We ran PBE+D3(BJ) on K3Cl2Br (I4/mmm, no. 139) and found that its calculated direct gap E_g,dir is 4.736 eV.

When Cd3Zn3STe5 (Cm, no. 8) (-1.5% biaxial strain in the (001) plane) is calculated with HSE06@PBE, the calculated direct gap E_g,dir is 1.432 eV.

When Al2InN3 (Cmc21, no. 36) (-1.5% biaxial strain in the (001) plane) is calculated with HSE06@PBE, the calculated direct gap E_g,dir is 3.437 eV.

We ran r2SCAN+D4 on BeBr2 (Ibam) and found that its calculated direct gap E_g,dir is 6.190 eV.

We ran PBE on tetragonal PbTiO3 (P4mm) (-1.2% biaxial strain in the (100) plane) and found that its calculated direct gap E_g,dir is 2.801 eV.

We ran r2SCAN on rutile GeO2 (P42/mnm) (+2.4% biaxial strain in the (001) plane, other dimensions held) and found that its calculated direct gap E_g,dir is 2.047 eV. Experiment gives unstrained GeO2 (rutile, P42/mnm) a band gap of 4.68 eV (10 K, optical absorption).

We ran PBEsol on YInAlGaO6 (R3, no. 146) (-0.5% biaxial strain in the (0001) plane) and found that its calculated direct gap E_g,dir is 3.019 eV.

When BaSrZrTiO6 (F-43m, no. 216) (-2% biaxial strain in the (001) plane) is calculated with B3LYP, the calculated direct gap E_g,dir is 4.252 eV.

When GeBi2Sb2Te7 (P3m1, no. 156) (-1.6% biaxial strain in the (0001) plane) is calculated with rev-vdW-DF2, the calculated direct gap E_g,dir is 0.321 eV.

When AlB2N3 (C2/m, no. 12) is calculated with LDA, the calculated direct gap E_g,dir is 2.959 eV.

We ran PBE+SOC on Sn2SSe (R-3m, no. 166) and found that its calculated direct gap E_g,dir is 0.215 eV.

We ran HSE06 on MgZnO2 (P-6m2, no. 187) and found that its calculated direct gap E_g,dir is 3.784 eV. When MgZnO2 (alloy, P63mc) is measured, the band gap is 4.5 eV (film).